Ba5HTe2F7 (P1)
functional: G0W0 from HSE06
minimum direct energy gap E_g from HSE06-based G₀W₀: 3.66 eV
G0W0 offset of the lowest direct gap above the band gap (HSE06 starting point): 0.38 eV

rubidium gold zinc arsenide (Rb2Au2ZnAs2) (C2/m), start: HSE06
functional: G0W0 from HSE06
minimum direct energy gap E_g from HSE06-based G₀W₀: 3.01 eV
G0W0 offset of the lowest direct gap above the band gap (HSE06 starting point): 0.02 eV

Cs2PbCl6 (Fm-3m)
functional: G0W0 from HSE06
minimum direct energy gap E_g from HSE06-based G₀W₀: 3.87 eV
G0W0 offset of the lowest direct gap above the band gap (HSE06 starting point): 0.04 eV

lanthanum manganese hydride (La2MnH7) (R-3m), start: HSE06
functional: G0W0 from HSE06
minimum direct energy gap E_g from HSE06-based G₀W₀: 2.18 eV
G0W0 offset of the lowest direct gap above the band gap (HSE06 starting point): 0.21 eV

MgCd2ZnPo4 (I-42m), start: HSE06
functional: G0W0 from HSE06
minimum direct energy gap E_g from HSE06-based G₀W₀: 0.97 eV
G0W0 offset of the lowest direct gap above the band gap (HSE06 starting point): 0.00 eV

BiO2 (C2/c)
functional: G0W0 from HSE06
minimum direct energy gap E_g from HSE06-based G₀W₀: 2.97 eV
G0W0 offset of the lowest direct gap above the band gap (HSE06 starting point): 0.12 eV
experiment: optical gap = 2.0 eV (monoclinic, powder, UV-Vis diffuse reflectance)

Sr3AsCl3 (Pm-3m)
functional: G0W0 from HSE06
minimum direct energy gap E_g from HSE06-based G₀W₀: 3.68 eV
G0W0 offset of the lowest direct gap above the band gap (HSE06 starting point): 0.00 eV

K3SeS2 (P31m), start: HSE06
functional: G0W0 from HSE06
minimum direct energy gap E_g from HSE06-based G₀W₀: 4.22 eV
G0W0 offset of the lowest direct gap above the band gap (HSE06 starting point): 0.47 eV

K3ZnP2H (Cm), start: HSE06
functional: G0W0 from HSE06
minimum direct energy gap E_g from HSE06-based G₀W₀: 3.10 eV
G0W0 offset of the lowest direct gap above the band gap (HSE06 starting point): 0.10 eV

tantalum chloride (Ta3Cl7) (Cmce), start: HSE06
functional: G0W0 from HSE06
minimum direct energy gap E_g from HSE06-based G₀W₀: 2.51 eV
G0W0 offset of the lowest direct gap above the band gap (HSE06 starting point): 0.00 eV

Ba2OTe (P4/nmm)
functional: G0W0 from HSE06
minimum direct energy gap E_g from HSE06-based G₀W₀: 3.45 eV
G0W0 offset of the lowest direct gap above the band gap (HSE06 starting point): 0.00 eV
experiment: band gap = 2.93 eV (single crystal, optical absorption edge)

half-Heusler LiCaAs (F-43m), start: HSE06
functional: G0W0 from HSE06
minimum direct energy gap E_g from HSE06-based G₀W₀: 3.48 eV
G0W0 offset of the lowest direct gap above the band gap (HSE06 starting point): 0.39 eV

cesium rubidium potassium sulfide (CsRb2KS4) (P31m)
functional: G0W0 from HSE06
minimum direct energy gap E_g from HSE06-based G₀W₀: 4.27 eV
G0W0 offset of the lowest direct gap above the band gap (HSE06 starting point): 0.00 eV

Cs3Sn2HO3 (P-3m1), start: HSE06
functional: G0W0 from HSE06
minimum direct energy gap E_g from HSE06-based G₀W₀: 3.28 eV
G0W0 offset of the lowest direct gap above the band gap (HSE06 starting point): 0.00 eV

cesium potassium hydride (CsKH2) (R-3m), start: HSE06
functional: G0W0 from HSE06
minimum direct energy gap E_g from HSE06-based G₀W₀: 5.38 eV
G0W0 offset of the lowest direct gap above the band gap (HSE06 starting point): 0.08 eV

rubidium bisulfide (RbHS) (P4/nmm), start: HSE06
functional: G0W0 from HSE06
minimum direct energy gap E_g from HSE06-based G₀W₀: 6.15 eV
G0W0 offset of the lowest direct gap above the band gap (HSE06 starting point): 0.29 eV